Formula; Symmetry; System; Method; Remark; ω_max(Γ) [cm-1]; measured
fluorite-type LuH2; Fm-3m; -2% biaxial strain in the (001) plane; PET-OMat-S (machine-learned potential); without LO-TO splitting; 1212; unstrained LuH2 (Fm-3m): highest zone-centre phonon 1200 cm⁻¹ (powder, Raman spectroscopy)